DFT (PBE) predicts that AgLi₄F₅ (R-3m, no. 166) has a V/N of 9.6 A^3/atom.
optB88-vdW predicts that TaCrS₄ (P-6m2, no. 187) (remark: without LO-TO splitting) has a highest Γ-point phonon frequency of 447 cm⁻¹.
DFT (PBE) gives ZrMoC2 (R-3m) an a of 3.189 Å, a lattice parameter c of 15.67 Å, a volumetric mass density of 7.626 g/cm3, a ⟨dNN⟩ of 2.235 Å, a min. Zr–1NN distance of 2.303 Å and a maximum first-shell bond length around zirconium of 2.303 Å.
DFT (PBEsol) predicts that Ag2MnGeS4 (I-42m) (remark: not the ground state) has a volumetric mass density of 5.358 g/cm3, a ⟨dNN⟩ of 2.418 Å, an a of 6.948 Å, a lattice parameter c of 6.055 Å and a mean distance between the sulfur site and the 2 closest atoms of 2.325 Å.
r2SCAN meta-GGA predicts that ordered Mg₀.₅Zn₀.₅O (P-4m2, no. 115) has a theoretical smallest direct gap of 2.514 eV. In experiments on Mg0.5Zn0.5O (alloy, P63mc), the band gap is 4.5 eV (film).
MACE-MPA-0 (machine-learned potential) gives CdSiSe2 (P-6m2) (remark: doubtful: it includes the strain energy of another functional's geometry) a formation energy per atom of -0.07 eV atom⁻¹.
DFT (PBEsol) gives α-quartz SiO2 (P3221) a formation energy per atom of -2.74 eV atom⁻¹. Experiment gives it a formation enthalpy of -910.9 kJ/mol, or -3.147 eV/atom (low quartz (α-quartz), 298 K).
DFT-LDA gives MoW₂VS₈ (P3m1, no. 156) (on the lattice of TaW2MoS8) a net magnetization of 0.03 μ_B/atom.